DFT results

compound; symmetry; theory; hole mass (harmonic mean over directions) [m_e]; experiment
orthorhombic ZrS₃; Cmcm; rev-vdW-DF2; 1.145; ZrS3 (P21/m): hole mass = 0.87 m_e (along b, nano-ARPES)